DFT results

Crystal; Space group; Case; Theory; Remark; Result; measured
TiPt2Ge3; Pm, no. 6; -; r²SCAN; -; V/N 16.9 Å³ per atom; -
Ge3TeSe8; R-3m, no. 166; -; rVV10; without LO-TO splitting; top zone-centre optical mode 245 1/cm; -
InBPAs; Pmm2; -; GGA-PBEsol; -; formation energy per atom 0.13 eV per atom; -
orthorhombic NiGe; -; -; GGA-PBEsol; -; V/N 13.1 Å³ per atom; volume 13.40 Å³/atom (diffraction)
ZrSnSSe3; P3m1, no. 156; at 1 GPa; HSE06+D3; -; computed bandgap 1.21 eV; -
InGa3P2As2; P3m1; at 4 GPa; HSE; -; frequency of the lowest Γ-point optical mode (negative values denote imaginary frequencies) 46.68 1/cm; -
NbMo5PtAg; Pmm2, no. 25; -; GGA-PBEsol; -; "DOS within ~0.2 eV of EF 1.045 states/eV per atom; Hill-averaged shear modulus GH 72.37 GPa; Young's modulus E in the Hill approximation 198.2 GPa; ν_VRH 0.369; polycrystalline longitudinal elastic wave velocity vl 5.472 km/s; S-wave velocity of the polycrystalline material 2.493 km/s"; -
Sc5Co4Ni; P4/mmm; -; GGA-PBEsol; -; formation energy per atom -0.39 eV per atom; -
ordered In0.2Al0.8P0.8As0.2; R3m, no. 160; -; GGA-PBEsol; -; V/N 21.9 Å³ per atom; -
K2CdGeS4; I-4; -; SCAN+rVV10; -; formation energy per atom -1.03 eV per atom; -
VRh2Ir; P4/mmm, no. 123; -; HSEsol; -; computed bandgap 0.00 eV; -
CdCuOS; P4/nmm; -1.5% biaxial strain in the (100) plane; DFT-LDA; -; computed bandgap 0.00 eV; -
Ca6AgAuIn4; I4/mmm; -; GGA-PBEsol; -; "DOS within ~0.4 eV of EF 0.522 states/eV per atom; highest phonon frequency at q = 0 for the cell used in the calculation 196.6 1/cm; mixing energy relative to Ca3AgIn2 and Ca3AuIn2 in the P4/mmm structure 0.229 meV atom⁻¹"; -
Lu2Te3; P2_1/m, no. 11; -; PET-MAD-S 1.6 (machine-learned potential); -; formation energy per atom -1.55 eV per atom; -
TaMoS3Te; P3m1; -; r2SCAN+rVV10; doubtful: a missing or small moment may come from starting with too little spin, or none; total magnetic moment per atom 0.00 Bohr magnetons per atom; -
ordered MgS0.5Se0.25Te0.25; Cm, no. 8; -; r²SCAN; -; V/N 20.5 Å³ per atom; -
layered perovskite Sr2TiO4; -; +1.5% biaxial strain in the (110) plane, other dimensions held; GGA-PBEsol; -; "strain energy per atom 5.516 meV atom⁻¹; average in-plane stress (tensile positive) 4.538 GPa"; -
Ba2VO4; I4/mmm, no. 139; +2% biaxial strain in the (100) plane; r²SCAN; without LO-TO splitting; top zone-centre optical mode 547 1/cm; -
Na2Cu2HfTe4; C2/m, no. 12; -; r²SCAN; -; frequency of the lowest Γ-point optical mode (negative values denote imaginary frequencies) 27.33 1/cm; -
Al2NP; P-4m2; -; vdW-DF3-opt2; -; electron effective mass m* 0.34 mₑ; -
MoCu2Al; P4/mmm, no. 123; -; DFT-LDA; -; V/N 12.8 Å³ per atom; -
Na2SrSbH; P4/mmm; -; SCAN; -; computed bandgap 0.61 eV; -
ordered GaP0.2As0.8; I-4, no. 82; -; GGA-PBEsol; -; formation energy per atom -0.33 eV per atom; -
BaZrAsPO8; Cm, no. 8; -; GGA-PBEsol; doubtful; electron effective mass m* 1.60 mₑ; -